DFT results

AlH3 [R-3c], -2.4% biaxial strain in the (0001) plane, other dimensions held by GW (G₀W₀@PBE) => calculated smallest direct gap 4.567 eV; vs expt.: unstrained AlH3 (R-3c): optical gap 3.72 eV (powder, UV-vis diffuse reflectance absorption edge)
HfAsI [P3m1] by HSE => calculated smallest direct gap 2.649 eV
ScNbO4 (scandium orthoniobate) [P-4m2] by HSE => calculated smallest direct gap 3.580 eV; vs expt.: ScNbO4 (monoclinic wolframite-type, P2/c): band gap 4.8 eV (powder, UV-vis diffuse reflectance)
YScAlN3 [P3m1] by GGA-PBE => calculated smallest direct gap 1.483 eV
wurtzite AlN [P63mc], -4.5% uniaxial strain along [11-20], other dimensions held by GW (G₀W₀@PBE) => calculated smallest direct gap 6.069 eV; vs expt.: unstrained AlN (adamantine, P63mc): band gap 6.2 eV (300 K)
2H-CuGaO2 [P63/mmc], +0.8% biaxial strain in the (0001) plane by GW (G₀W₀@PBEsol) => calculated smallest direct gap 2.618 eV; vs expt.: CuGaO2 (Pna21): optical gap 1.47 eV (at an unstated temperature, by diffuse reflectance, on a powder)
ordered Mg0.5Hg0.5S [R3m], -2.4% (0001) biaxial strain by r²SCAN => calculated smallest direct gap 1.208 eV
CaH12O6Br2 [P321], +0.5% uniaxial strain parallel to [0001] by HSE06@PBE => calculated smallest direct gap 5.499 eV
Sr2ZrTiO6 [P4mm] by HSEsol => calculated smallest direct gap 3.829 eV
cubic perovskite lead(II) zirconate, Pm-3m starting model by GGA-PBE => calculated smallest direct gap 2.404 eV
InGa2P3 [Imm2], +1% (001) biaxial strain by GW (G₀W₀@PBE) => calculated smallest direct gap 1.978 eV
KH3F4 [R-3c], +4.5% uniaxial strain along [1-100] by HSE06@PBE => calculated smallest direct gap 9.566 eV
HfSn3S3Se5 [Pm] by HSE (remark: doubtful: the step to a band edge, which was taken from another method's bands, may not hold here) => calculated smallest direct gap 0.806 eV
HfZrS2Se2 [P-3m1], +3% uniaxial deformation along [1-100], cell otherwise fixed by PBE+D3(BJ) => calculated smallest direct gap 0.531 eV
lithium niobite (LiNbO2), -3.6% uniaxial strain parallel to [0001] by GGA-PBE => calculated smallest direct gap 1.521 eV
TaNS [C2/m] by SCAN => calculated smallest direct gap 1.881 eV
Mg2Ge2N3Cl3 [R3], +3.6% (10-10) biaxial strain by HSE => calculated smallest direct gap 2.899 eV
PbI2, sheet by LDA+SOC => calculated smallest direct gap 2.165 eV
Ga3Sc2AlPN5 [P3] by GW (G₀W₀@PBE) => calculated smallest direct gap 3.456 eV
zinc-blende ZnS, -1% uniaxial strain parallel to [111] by GGA-PBEsol => calculated smallest direct gap 2.061 eV; vs expt.: unstrained ZnS (β, zincblende, F-43m): band gap 3.84 eV
Mg3P2 [Pn-3m], on the lattice of Mg3As2 by PBE+D3 => calculated smallest direct gap 1.089 eV; vs expt.: unstrained Mg3P2 (Ia-3): band gap 1.6 eV (approximate value)
ordered Hf0.5Ti0.5O2 [C2/m], +3% uniaxial strain parallel to [010] by GGA-PBE => calculated smallest direct gap 3.002 eV
Ti2Sn3O10 [Cmmm] by HSE => calculated smallest direct gap 3.315 eV
YGaAl2N4 [P3m1], -3% uniaxial strain parallel to [0001] by GW (G₀W₀@PBE) => calculated smallest direct gap 3.570 eV
HfZrTi2O8 [Cmm2] by r²SCAN => calculated smallest direct gap 2.885 eV
As4S3Te3, sheet by HSE06@PBE => calculated smallest direct gap 0.873 eV
Sn2SbPCl2, 2D sheet by HSE06@PBE => calculated smallest direct gap 1.478 eV
Cu3NbSe2S2 [Cmm2], +1% (001) biaxial strain by GW (G₀W₀@PBE) => calculated smallest direct gap 2.755 eV
InSe [R3m], +0.75% biaxial strain in the (0001) plane by B3LYP => calculated smallest direct gap 1.102 eV; vs expt.: unstrained InSe (rhombohedral, R3m): smallest direct gap 1.35 eV
HgSiCS [P3m1] by HSE06@PBE (remark: doubtful: the step to a band edge, which was taken from another method's bands, may not hold here) => calculated smallest direct gap 1.207 eV
NaCl-type baria, at 1 GPa by LDA => calculated smallest direct gap 1.697 eV; vs expt.: BaO (NaCl type, Fm-3m) at ambient pressure: smallest direct gap 3.98 eV (single crystal, 2 K, direct gap at X point)
Li2TaNbO6 [Pmm2] by HSE06@PBE => calculated smallest direct gap 3.973 eV